DFT results

2H-CrS2 in P63/mmc | HSE06+D3 | cell volume per atom 16.3 Å^3/atom
Cu₇Na₅O₆ in Immm, #71 | HSE06 | cell volume per atom 15.0 Å^3/atom
Ra6BaIr2Te2 in P-3m1 | r2SCAN+rVV10 | cell volume per atom 46.9 Å^3/atom
AgBaNbO₆Ti in F4̄3m, #216 | HSE06 | cell volume per atom 12.4 Å^3/atom
Ba₃KO₁₂Ta₂Ti₂ in P4̄m2, #115 | r2SCAN | cell volume per atom 13.0 Å^3/atom
boron arsenide in P6₃mc, #186 | r2SCAN | cell volume per atom 13.7 Å^3/atom; vs lab value: BAs (F-43m): volume 13.63 Å³/atom (diffraction)
Pb₂PoTe in R3̄m, #166 | r2SCAN+rVV10 | cell volume per atom 35.2 Å^3/atom
molybdenum trifluoride in P6₃22, #182 | r2SCAN+U | cell volume per atom 13.6 Å^3/atom; vs lab value: MoF3 (Pm-3m): volume 14.81 Å³/atom (diffraction)